Compound, Symmetry, expt., Theory, Remark, Result
Y2AlN3, I4/mmm, -, PET-OMat-S (machine-learned potential), -, Voigt–Reuss–Hill shear modulus 111.7 GPa; Hill Young's modulus E_H 265.5 GPa; C11 301.9 GPa; C12 43.99 GPa; C13 83.57 GPa; C33 253.4 GPa
β′-AgZn, -, "C11 = 101.9 GPa (ultrasonic pulse-echo data of Matsuo 1980), C44 = 54.8 GPa (ultrasonic pulse-echo data of Matsuo 1980)", PET-OMat-S (machine-learned potential), -, Voigt–Reuss–Hill shear modulus 20.40 GPa; Hill Young's modulus E_H 56.69 GPa; C11 89.82 GPa; C12 83.38 GPa; C44 53.53 GPa; ν (Hill average) 0.390
CsYSn2O6, P4/mmm, -, PET-OMat-S (machine-learned potential), -, Voigt–Reuss–Hill shear modulus 81.22 GPa; Hill Young's modulus E_H 203.6 GPa; C11 241.6 GPa; C12 92.61 GPa; C13 72.38 GPa; C33 278.6 GPa
chalcopyrite cadmium tin diarsenide, -, Young's modulus = 75.3 GPa, DFT (r2SCAN), -, Voigt–Reuss–Hill shear modulus 25.69 GPa; Hill Young's modulus E_H 66.76 GPa; C11 77.87 GPa; C12 44.24 GPa; C13 44.78 GPa; C33 75.95 GPa
PtCoGeSi, P21/m, -, PET-OMat-S (machine-learned potential), -, Voigt–Reuss–Hill shear modulus 67.78 GPa; Hill Young's modulus E_H 178.6 GPa
BaGaGeH, P3m1, -, DFT (PBEsol), -, Voigt–Reuss–Hill shear modulus 38.03 GPa; Hill Young's modulus E_H 90.51 GPa; C11 123.2 GPa; C12 25.00 GPa; C13 26.28 GPa; C33 60.00 GPa
CNbSiTi, R3m, -, SevenNet-l3i5 (machine-learned potential), -, Voigt–Reuss–Hill shear modulus 68.80 GPa; Hill Young's modulus E_H 180.1 GPa; C11 238.4 GPa; C12 89.19 GPa; C13 127.7 GPa; C33 257.6 GPa
Au2MgP, Cmcm, -, MACE-MPA-0 (machine-learned potential), doubtful: it relaxed to a cell whose proportions differ from the given one's by over 8%, Voigt–Reuss–Hill shear modulus 18.16 GPa; Hill Young's modulus E_H 49.09 GPa; frequency of the highest optical mode at Γ in the computed cell 233.7 cm⁻¹; ν (Hill average) 0.352; longitudinal acoustic velocity (polycrystalline average) 2.851 km/s; aggregate shear-wave velocity V_S 1.364 km/s
CdSc2O4, I-4, -, SevenNet-l3i5 (machine-learned potential), -, Voigt–Reuss–Hill shear modulus 17.99 GPa; Hill Young's modulus E_H 49.57 GPa; C11 75.35 GPa; C12 61.80 GPa; C13 61.02 GPa; C33 93.28 GPa
BaMoS3, P63/mmc, -, PET-OMat-S (machine-learned potential), -, Voigt–Reuss–Hill shear modulus 16.83 GPa; Hill Young's modulus E_H 45.29 GPa; C11 73.30 GPa; C12 34.79 GPa; C13 26.34 GPa; C33 126.1 GPa
ReSTe, F-43m, -, DFT (PBEsol), -, Voigt–Reuss–Hill shear modulus 46.52 GPa; Hill Young's modulus E_H 117.2 GPa; C11 134.7 GPa; C12 54.33 GPa; C44 51.29 GPa; ν (Hill average) 0.259
AgAuCu2Sn2, I4mm, -, PET-MAD-S 1.6 (machine-learned potential), -, Voigt–Reuss–Hill shear modulus 24.15 GPa; Hill Young's modulus E_H 66.17 GPa; C11 107.5 GPa; C12 56.34 GPa; C13 76.76 GPa; C33 154.2 GPa
B2Fe3Ni, Cmcm, -, PET-OMat-S (machine-learned potential), -, Voigt–Reuss–Hill shear modulus 119.4 GPa; Hill Young's modulus E_H 305.6 GPa; ν (Hill average) 0.279; longitudinal acoustic velocity (polycrystalline average) 7.137 km/s; aggregate shear-wave velocity V_S 3.950 km/s; θ_D from the mean sound velocity 630.8 K
AlInN3Y, P2_1, -, MACE-MPA-0 (machine-learned potential), -, Voigt–Reuss–Hill shear modulus 50.69 GPa; Hill Young's modulus E_H 134.1 GPa
AlBP2, R3m, -, optB88-vdW, -, Voigt–Reuss–Hill shear modulus 70.79 GPa; Hill Young's modulus E_H 172.0 GPa; C11 188.3 GPa; C12 44.45 GPa; C13 46.57 GPa
ε-iron monosilicide, P2_13, "shear modulus = 116.5 GPa (ultrasonic interferometry with synchrotron X-rays), Young's modulus = 310 GPa, C11 = 316.7 GPa (single crystal, 300 K), C12 = 112.9 GPa (single crystal, 292.8 K, ultrasonic pulse-echo), C44 = 125.2 GPa (single crystal, 300 K)", PET-OMAD-S (machine-learned potential), -, Voigt–Reuss–Hill shear modulus 128.1 GPa; Hill Young's modulus E_H 320.1 GPa; C11 367.7 GPa; C12 136.1 GPa; C44 136.9 GPa; ν (Hill average) 0.250
ordered Cd0.5Hg0.5S0.5Se0.5, P3m1, -, MACE-MPA-0 (machine-learned potential), -, Voigt–Reuss–Hill shear modulus 13.75 GPa; Hill Young's modulus E_H 37.30 GPa; C11 60.86 GPa; C12 35.41 GPa; C13 29.96 GPa; C33 79.28 GPa
N6Nb4TaZr, P3m1, -, MACE-MPA-0 (machine-learned potential), -, Voigt–Reuss–Hill shear modulus 162.4 GPa; Hill Young's modulus E_H 425.9 GPa; C11 628.5 GPa; C12 256.4 GPa; C13 224.6 GPa; C33 726.7 GPa
CrNZr2, P6_3/mmc, -, MACE-MPA-0 (machine-learned potential), -, Voigt–Reuss–Hill shear modulus 45.53 GPa; Hill Young's modulus E_H 113.0 GPa; C11 187.9 GPa; C12 68.53 GPa; C13 19.98 GPa; C33 105.4 GPa
ordered Ga0.75Al0.25N, P3m1, -, DFT (PBEsol), -, Voigt–Reuss–Hill shear modulus 109.6 GPa; Hill Young's modulus E_H 276.2 GPa; C11 352.7 GPa; C12 130.3 GPa; C13 95.51 GPa
MoO9Te2, Cmmm, -, PET-MAD-S 1.6 (machine-learned potential), -, Voigt–Reuss–Hill shear modulus 113.3 GPa; Hill Young's modulus E_H 275.2 GPa
SnGe4Si, P3m1, -, PET-OMat-S (machine-learned potential), -, Voigt–Reuss–Hill shear modulus 36.02 GPa; Hill Young's modulus E_H 88.29 GPa; C11 104.2 GPa; C12 28.39 GPa; C13 24.87 GPa; C33 118.3 GPa
AlAs2Ga2P, I-4m2, -, PET-MAD-S 1.6 (machine-learned potential), -, Voigt–Reuss–Hill shear modulus 42.58 GPa; Hill Young's modulus E_H 106.1 GPa; C11 134.9 GPa; C12 22.98 GPa; C13 50.12 GPa; C33 108.9 GPa
Sn3GeSi6, R3m, -, GFN1-xTB (tight binding), -, Voigt–Reuss–Hill shear modulus 28.46 GPa; Hill Young's modulus E_H 75.02 GPa; C11 107.0 GPa; C12 48.89 GPa; C13 43.61 GPa; C33 135.0 GPa